DFT results

Q: What does r2SCAN give for a substitutional cobalt impurity at the nickel site (12-fold site) in CeNi9Si2 (space group I4_1/amd) (site fraction 1/18)?
A: The a is 9.704 Å, the lattice parameter c is 6.111 Å, the average bond length at the dopant site (12 nearest neighbors) is 2.561 Å and the volume change per atom is -0.263 %.

Task: estimate the HSE06 result for the (11-20) surface of V4InAlC2 (space group P-6m2) (5.9 Å film).
Answer: calculated bandgap energy 0.00 eV

Task: estimate the PBEsol result for γ-manganese dioxide (space group C2/m) (remark: not the ground state).
Answer: volume per atom 9.6 A^3/atom
Experiment gives it a volume of 9.73 Å³/atom (diffraction).

Q: What does r2SCAN give for a neutral Zn-on-Mg antisite in Mg2ZnIn8 (space group P4/mmm) (33-atom cell)?
A: The DOS within ~0.4 eV of EF is 0.411 states/eV per atom.

Q: What does SevenNet-0 (machine-learned potential) give for a substitutional rhenium impurity at the silicon site in Co2HfSi2 (space group I4/mmm) (site fraction 1/10)?
A: The substitution energy E_sub is 2.24 eV.

Task: estimate the r2SCAN result for a neutral vanadium-on-sulfur antisite defect (4-fold site) in V4PS8 (space group F-43m) (26-site supercell, all Δμ = 0 relative to the elemental phases) (remark: doubtful: it includes the strain energy of another functional's geometry).
Answer: E_form 1.95 eV

Task: estimate the r2SCAN result for C substituting for N in Hf2ZrAgN (space group P2/m) (1 in 6).
Answer: substitution energy E_sub 1.72 eV

Task: estimate the HSE06 result for a (100)-oriented ThCr2Si2-type TbFe2Ge2 surface (space group I4/mmm) (film 4.0 angstroms in thickness).
Answer: magnetization M 2.20 μ_B/atom

Q: What does PBEsol give for SrMgPt2Si2 (space group P-3m1) (remark: without LO-TO splitting)?
A: The maximum zone-center phonon frequency (no LO-TO splitting) is 340 cm^-1.

Task: estimate the r2SCAN+SOC result for a (110)-oriented Ta3TiVC5 surface (space group I4mm) (film 8.7 angstroms in thickness).
Answer: DOS within ~0.2 eV of EF 0.375 states/eV per atom

Q: What does r2SCAN give for a (100)-oriented HfMoN surface (space group P4/nmm) (film 9.5 angstroms in thickness)?
A: The work function is 3.46 eV.

Task: estimate the HSE06 result for Ga2Al2N3As (space group P1).
Answer: DOS within ~0.4 eV of EF 0.031 states/eV per atom

Task: estimate the HSE06 result for the neutral iridium vacancy in LaIrCu (space group C2/m) (36-site supercell, all Δμ = 0 relative to the elemental phases) (remark: doubtful: it includes the strain energy of another functional's geometry).
Answer: E_form 2.28 eV

Q: What does HSE06 give for In2Al9GeAs2Sb10 (space group P3m1) (middle pair) (remark: doubtful)?
A: The net μ_spin per cell is 0.500 μB and the maximum local spin moment is 0.048 μB.

Task: estimate the HSE06 result for LiAgAl2Se4 (space group I-42m).
Answer: calculated maximum gap around the Fermi energy 2.560 eV and calculated E_gap (HOMO-LUMO) 2.560 eV

Q: What does vdW-DF give for In2Ga3P3S3 (space group Pmm2)?
A: The volume per atom is 25.3 A^3/atom.

Q: What does HISS give for a (100)-oriented Sc4SbTe3 surface (space group I4/mmm) (film 11.6 angstroms in thickness) (remark: doubtful: it includes the strain energy of another functional's geometry)?
A: The γ_surf is 0.34 J m⁻².

Q: What does SOGGA give for a (100)-oriented Y3GeTe2 surface (space group Immm) (film 4.2 angstroms in thickness)?
A: The DOS within ~0.2 eV of EF is 0.617 states/eV per atom.

Task: estimate the MS-PBEl result for Zr substituting for Ta in TaRu3Al2 (space group P4/mmm) (1 in 4).
Answer: DOS within ~0.4 eV of EF 0.437 states/eV per atom

Q: What does HSE06 give for holmium orthophosphate (space group I4_1/amd)?
A: The maximum local spin moment is 3.965 μB.

Task: estimate the PET-MAD-S 1.6 (machine-learned potential) result for a (100)-oriented W6Mo surface (space group I4/mmm) (film 6.3 angstroms in thickness).
Answer: γ_surf 4.04 J m⁻²

Q: What does LDA give for a substitutional indium impurity at the iridium site in IrAl3 (space group P6_3/mmc) (25% In doping)?
A: The DOS within ~0.4 eV of EF is 0.221 states/eV per atom.

Task: estimate the r2SCAN result for a (001)-oriented Sr2Pt2Al3 surface (space group C2/m) (film 6.5 angstroms in thickness).
Answer: γ_surf 1.17 J m⁻²

Task: estimate the SevenNet-0 (machine-learned potential) result for the neutral aluminum vacancy in TaIrCoAl (space group P4mm) (32-site supercell, all Δμ = 0 relative to the elemental phases).
Answer: E_form 2.58 eV

Task: estimate the HSE06 result for YPSe (space group P2_1/m).
Answer: calculated bandgap energy 0.00 eV

Q: What does PBEsol+DMFT give for WVS3Se (space group P3m1)?
A: The largest local d moment surviving at long times in the paramagnet is 0.518 μB and the highest instantaneous on-site magnetic moment of the d electrons is 1.849 μB.

Q: What does r2SCAN give for chalcopyrite silver gallium diselenide?
A: The a is 6.016 Å and the lattice parameter c is 11.00 Å.
Measurements on it find a = 5.97 Å (chalcopyrite, X-ray diffraction).

Q: What does r2SCAN give for a (101)-oriented film of Mg3AuAg2 (thickness ≈ 9 Å, indexed as {310} in the underlying cubic cell)?
A: The DOS within ~0.2 eV of EF is 0.344 states/eV per atom.

Q: What does HSE06 give for SrCa5S6 (space group C2/m)?
A: The a is 7.053 Å, the unit-cell parameter b is 12.22 Å, the lattice parameter c is 7.051 Å, the density is 2.786 g cm⁻³, the average nearest-neighbor distance is 2.838 Å and the lattice parameter β (conventional cell) is 109.5 deg.

Task: estimate the HSEsol result for IrRhCo2 (space group I-4m2).
Answer: magnetization M 1.20 μ_B/atom

Q: What does N12 give for Cu substituting for Cd in MgCdI4 (space group R-3m) (1 in 4)?
A: The net μ_spin per cell is 1.001 μB and the maximum local spin moment is 0.279 μB.

Q: What does OFR2 give for W substituting for Ti (site 1 of 2) in Ti4MoC5 (space group R-3m) (1 in 16) (remark: doubtful: it includes the strain energy of another functional's geometry)?
A: The substitution energy E_sub is 1.46 eV.